Calculated properties

According to PBEsol, zirconium niobium antimonide (ZrNbSb) (I4/mmm) (+1% isotropic strain within the (100) plane) has an electronic density of states near the Fermi level (within about 0.2 eV) of 0.590 states/eV per atom, a strain energy per atom of 1.832 meV atom⁻¹ and an average in-plane normal stress (+ tensile, − compressive) of 1.291 GPa. At the r2SCAN level, molybdenum gallium antimonide (MoGaSb) (I4mm) (in the unit cell of MoAlSb) shows an average nearest-neighbor distance ⟨d_NN⟩ of 2.761 Å and an average distance from the Ga site to its 10 nearest neighbors of 2.839 Å. At the HSE06+D3(BJ) level, NbSO (Pm) shows a formation energy of -1.71 eV atom⁻¹. According to r2SCAN, NbRu intermetallic (P4/nmm) has a volume per atom of 16.0 Å^3/atom. Measurements on NbRu (P4/mmm) find a volume of 15.88 Å³/atom (diffraction). According to HSE06, Ca3Te2Se (Immm) (remark: doubtful) has a m_e* of 0.36 m_0. According to r2SCAN+SOC, Ti3GeN2 (P63/mmc) has a volume per atom of 11.6 Å^3/atom. At the r2SCAN+D3(BJ) level, ZrS2 (zirconium disulfide) (P63mc) (under uniaxial strain of +2.4% in the [0001] direction) shows a strain energy per atom of 1.103 meV atom⁻¹ and a longitudinal stress in uniaxial tension (+) or compression (−) of 0.693 GPa. At the PBEsol level, TiNb2CN2 (I4/mmm) shows a volume per atom of 10.4 Å^3/atom. At the r2SCAN0 level, indium gallium sulfide (InGaS2) (Pmn21) (under uniaxial strain of -2.4% in the [010] direction, other dimensions fixed) shows a calculated band-gap energy of 3.78 eV. According to PBEsol+SOC, PdNi4 intermetallic (I4/m) has an electronic density of states near the Fermi level (within about 0.4 eV) of 1.513 states/eV per atom, a largest on-site spin moment of 0.678 μ_B and a magnitude of the largest atomic orbital magnetic moment of 0.055 μ_B. According to r2SCAN, tin silicide (SnSi4) (C2/m) has a volume per atom of 22.7 Å^3/atom. According to PET-OMAD-S+D3(BJ) (machine-learned potential), CsRbCu4V2S8 (Pm) has a bulk elastic modulus of 32 GPa. According to PBEsol, EuC2 (europium dicarbide) (I4/mmm) (+1% isotropic strain within the (001) plane) has a magnetic moment per atom of 2.25 μB/atom. Experimentally, unstrained EuC2 (C2/c) has a saturation moment per atom of 2.233 μB (ceramic, 2.5 K, vibrating sample magnetometry up to 14 T). At the PBEsol level, TeO3 (tellurium trioxide) (Pnna) shows a lowest zone-center optical phonon frequency (negative if imaginary) of 43.76 cm^-1, an average κ_L at 300 K of 18.06 W/m-K and a direction-averaged lattice contribution to the thermal conductivity at 300 K with every element isotopically pure of 18.45 W/m-K. At the HSE06 level, Si (Ia-3) (+3.6% shear strain between [001] and [110]) shows a calculated band-gap energy of 0.16 eV. In experiments on unstrained Si (Ia-3), the band gap is 0.03 eV (far-infrared transmission). At the PET-OMAD-S (machine-learned potential) level, Nb2MoRu intermetallic (P4/mmm) shows a bulk elastic modulus of 222 GPa.